First-principles data

Q: What does LDA give for laitakarite (Bi₄Se₂S)?
A: The mean atomic volume is 28 Å³/atom.

Q: What does PBEsol give for CsTlNiSe2 in Imm2?
A: The mean atomic volume is 28 Å³/atom.

Task: estimate the r²SCAN result for cubic RuTe₂ (ruthenium ditelluride) in Pa-3, No. 205.
Answer: mean atomic volume 22 Å³/atom
Experiment gives RuTe2 (Pa-3) a volume of 21.75 Å³/atom (diffraction).

Task: estimate the HSE06 result for hexagonal ScKO₂ in P6₃/mmc, No. 194.
Answer: mean atomic volume 14 Å³/atom

Q: What does PBEsol give for tetragonal Cu₂Al₂Rh in P4/n, No. 85 (periodic 2/2 multilayer)?
A: The mean atomic volume is 13 Å³/atom.

Task: estimate the r²SCAN result for tetragonal Pd₄W in I4/m, No. 87.
Answer: mean atomic volume 15 Å³/atom

Q: What does PBEsol give for rhombohedral Hf₂CSe in R3m, No. 160?
A: The mean atomic volume is 15 Å³/atom.

Task: estimate the PBEsol result for β-gallium nitride.
Answer: mean atomic volume 11 Å³/atom
As measured, GaN (P63mc) has a volume of 11.52 Å³/atom (diffraction).

Task: estimate the MACE-MPA-0 (machine-learned potential) result for orthorhombic Al₂Ga₂PAs₃ in Pmm2, No. 25.
Answer: mean atomic volume 23 Å³/atom

Q: What does r²SCAN give for orthorhombic WO₂ (tungsten dioxide) in Pnma, No. 62?
A: The mean atomic volume is 12 Å³/atom.
In the lab, WO2 (P21/c) shows a volume of 11.09 Å³/atom (diffraction).

Q: What does PET-OMat-S (machine-learned potential) give for tetragonal MnCrTi in I4mm, No. 107?
A: The mean atomic volume is 13 Å³/atom.

Q: What does rigid-ion Morse (force field) give for cubic barium zirconate in Pm-3m, No. 221?
A: The mean atomic volume is 15 Å³/atom.
In experiments on it, the volume is 14.73 Å³/atom (diffraction).

Q: What does HSE06 give for orthorhombic CoScBC in Pmm2, No. 25 (periodic 3/3 multilayer)?
A: The mean atomic volume is 11 Å³/atom.

Task: estimate the r2SCAN+rVV10 result for LiCoIrSi in F-43m (1 + 1 superlattice).
Answer: mean atomic volume 11 Å³/atom

Task: estimate the PET-MAD-S 1.6 (machine-learned potential) result for orthorhombic V₄Hf₂AsP in Amm2, No. 38 (periodic 1/1 multilayer).
Answer: mean atomic volume 15 Å³/atom

Q: What does PBEsol give for trigonal CuYMgAsP in P3m1, No. 156 (periodic 2/2 multilayer)?
A: The mean atomic volume is 19 Å³/atom.

Task: estimate the SevenNet-l3i5 (machine-learned potential) result for monoclinic TiHfTe₃ in P2₁/m, No. 11.
Answer: mean atomic volume 27 Å³/atom

Q: What does r²SCAN give for rhombohedral Y₅B in R-3m, No. 166?
A: The mean atomic volume is 29 Å³/atom.

Task: estimate the r²SCAN result for monoclinic GaAgLiBa in P2/m, No. 10 (periodic 1/1 multilayer).
Answer: mean atomic volume 26 Å³/atom

Q: What does r²SCAN give for tetragonal AmOCl (americium oxychloride) in P4/nmm, No. 129?
A: The mean atomic volume is 18 Å³/atom.
Measurements on AmOCl (P4/nmm) find a volume of 18.08 Å³/atom (diffraction).

Task: estimate the HSE06 result for BaSrCd2Sb4 in P4mm (1 + 1 superlattice).
Answer: mean atomic volume 31 Å³/atom

Q: What does HSE06 give for FrZnAs in P-6m2?
A: The mean atomic volume is 32 Å³/atom.

Task: estimate the HSE06 result for tetragonal HgBeSi₂As₄ in I-4, No. 82.
Answer: mean atomic volume 21 Å³/atom

Task: estimate the r²SCAN result for BaLa2Co in R3m.
Answer: mean atomic volume 37 Å³/atom

Task: estimate the PBEsol result for La2FeRuGe2 in P-4m2 (1 + 1 superlattice).
Answer: mean atomic volume 21 Å³/atom

Q: What does PET-MAD-S 1.6 (machine-learned potential) give for CsRbAgCuTe2 in P-6m2 (2 + 2 superlattice)?
A: The mean atomic volume is 34 Å³/atom.

Q: What does HSE12s+SOC give for tetragonal GaInTiHf in P4mm, No. 99?
A: The mean atomic volume is 19 Å³/atom.

Task: estimate the MACE-MPA-0 (machine-learned potential) result for hexagonal NbTaLi₂O₄ in P-6m2, No. 187 (periodic 3/3 multilayer).
Answer: mean atomic volume 10 Å³/atom

Q: What does SOGGA give for orthorhombic SnCa₆GeO₂ in Pmma, No. 51 (periodic 2/2 multilayer)?
A: The mean atomic volume is 21 Å³/atom.

Task: estimate the PET-OMat-S (machine-learned potential) result for trigonal RuCoFeGe in P3m1, No. 156 (periodic 3/3 multilayer).
Answer: mean atomic volume 13 Å³/atom

Task: estimate the r²SCAN result for monoclinic TiZrHfN in Cm, No. 8 (periodic 2/2 multilayer).
Answer: mean atomic volume 16 Å³/atom

Q: What does MACE-MPA-0 (machine-learned potential) give for orthorhombic Pt₃Fe₃NbTi in Pmm2, No. 25 (periodic 1/1 multilayer)?
A: The mean atomic volume is 14 Å³/atom.